Calculated properties

Formula  Space group  Theory  Elastic constant C44 [GPa]  Poisson's ratio (Hill average)  Longitudinal speed of sound in a polycrystal [km/s]  Transverse speed of sound in a polycrystal [km/s]  Elastic Debye temperature [K]  experiment
lithium niobate-type MgO$_{3}$Ti  -  rigid-ion Morse (force field)  97.95  0.274  9.266  5.170  788.1  MgO3Ti (R-3): Debye temperature 687 K (from elastic constants, from the density and sound velocities measured by Liebermann); MgO3Ti (ilmenite structure, R-3): longitudinal speed of sound 8.38 km/s (polycrystal), transverse speed of sound 4.49 km/s (polycrystal)
O$_{8}$Si$_{2}$TaY  I$\bar{4}$m2  MACE-MPA-0 (machine-learned potential)  76.46  0.307  7.494  3.953  584.3  -
C$_{3}$W$_{4}$  R3m  PET-OMat-S (machine-learned potential)  123.5  0.347  5.535  2.680  398.8  -
CdNa$_{2}$S$_{2}$  P3m1  PET-OMAD-S (machine-learned potential)  16.74  0.292  4.011  2.175  258.1  -
Au$_{4}$Pd$_{3}$  I4/mmm  GGA-PBEsol  63.85  0.392  3.860  1.629  218.1  -
AgCuY$_{2}$  P4/mmm  PET-MAD-S 1.6 (machine-learned potential)  33.43  0.300  4.140  2.214  261.0  -
TaNiSi4  R-3m  PET-OMAD-S (machine-learned potential)  91.02  0.322  5.968  3.059  417.0  -
CaLuS2  R-3m  PET-OMat-S (machine-learned potential)  64.53  0.241  5.024  2.934  350.8  -